First-principles data

Formula & Symmetry & System & Theory & Result & expt. \\
\hline
cubic NiTa$_{2}$ & Fm$\bar{3}$m, No. 225 & +1.6% [001] uniaxial strain, lateral dimensions fixed & PBEsol & density of states within about 0.2 eV of the Fermi level 1.244 states/eV per atom; energy relative to the unstrained cell 3.329 meV/atom; uniaxial stress, positive in tension 4.096 GPa & - \\
CdZnCl$_{4}$ & - & free-standing 2D crystal, under an in-plane biaxial strain of +3% & LDA & calculated band gap 3.55 eV & - \\
orthorhombic NaAs & P2$_{1}$2$_{1}$2$_{1}$, No. 19 & pressure: 3 GPa & PBEsol & lattice constant a 5.751 Å; density 3.746 g/cm³; mean distance to the nearest neighbour 2.634 Å; shortest distance from Na to its first shell of neighbours 2.828 Å; longest distance from Na to its first shell of neighbours 3.145 Å; change in volume -9.088 % & - \\
rutile-type magnesium fluoride & - & constrained to the CoF$_{2}$ lattice & r2SCAN & elastic constant C33 161.7 GPa; elastic constant C44 54.13 GPa; Poisson's ratio (Hill average) 0.234; longitudinal speed of sound in a polycrystal 7.010 km/s; transverse speed of sound in a polycrystal 4.130 km/s; elastic Debye temperature 603.4 K & unstrained MgF2 (P42/mnm): C33 = 201 GPa (single crystal), C44 = 56.64 GPa (single crystal, 300 K), Poisson's ratio = 0.269; unstrained MgF2 (rutile type, P42/mnm): Debye temperature = 602 K (derived from elastic constants); unstrained MgF2 (rutile, P42/mnm): longitudinal speed of sound = 7.41 km/s (polycrystal, 298 K, ultrasonic pulse), transverse speed of sound = 4.14 km/s (polycrystal) \\